DFT results

With r²SCAN+rVV10, we obtain for ZnSe2 (P-42_1m, tetragonal) a volume of 24.1 Å³ per atom. Calculations on Sc3SnB (Pm-3m) with r2SCAN yield a formation energy of -0.69 eV per atom. Calculations on the Y6Ni2Rh (101) surface (Immm, orthorhombic) (spin-restricted) with r2SCAN yield a work function of 3.32 eV. With r2SCAN, we obtain for Bi6Zn2Ru8O27 (C2, monoclinic) a bulk modulus of 136 GPa. With r²SCAN+rVV10, we obtain for the In2SbP (211) surface (I-42d, tetragonal) a surface energy of 0.74 J/m². Calculations on RbScHBP2O9 (P-1, triclinic) with r2SCAN yield a formation energy of -2.65 eV per atom. Calculations on scheelite-type CaWO4 with derived from G0W0 from HSE06 yield a widening of HSE06's gap by G0W0 of 1.20 eV. Calculations on CaAg (Cmcm, orthorhombic) with r2SCAN yield a volume of 26.8 Å³ per atom. In the lab, it shows a volume of 27.22 Å³/atom (diffraction). Calculations on TaZn3 (Pm-3m) with r2SCAN yield a formation energy of -0.11 eV per atom. Calculations on SrIr3Ge2 (P6/mmm, hexagonal) with r2SCAN yield a calculated band gap of 0.00 eV. With PBEsol, we obtain for CaMoO3 (Pnma) a volume of 11.6 Å³ per atom. In experiments on CaMoO3 (Pnma), the volume is 11.84 Å³/atom (diffraction). Calculations on TiCoNi2 (Amm2, orthorhombic) with r2SCAN yield a density of 8.13 g/cm³, an energy above competing phases of 33 meV/atom, a cohesive energy of 5.02 eV/atom and a states at Fermi level of 0.40 per eV per atom.